Simulation summary

At the PBE level, MnP-type iridium monosilicide shows a volume of 14.4 Å3/atom. Measurements on IrSi (Pnma) find a volume of 13.99 Å³/atom (diffraction).
According to RPBE, CaFe2As2 (Ca122) in I4/mmm (keeping the CaPd2As2 lattice) has an electronic density of states near the Fermi level (within about 0.2 eV) of 0.889 states/eV per atom, a spin polarisation near the Fermi level of -31.06 % and a max. atomic spin moment m_s of 1.617 Bohr magnetons. Experimentally, unstrained CaFe2As2 (I4/mmm) has an ordered moment of 0.8 μB (for Fe).
According to PBE, a free-standing 2D crystal of ordered Cd0.5Mg0.5Cl2 has a calculated energy band gap of 4.15 eV.
At the PW91 level, AuMnC2O6 in R-3 (under an applied pressure of 20 GPa) (remark: doubtful: the cell isn't fully relaxed) shows a net magnetic moment μ of 0.40 μB per atom.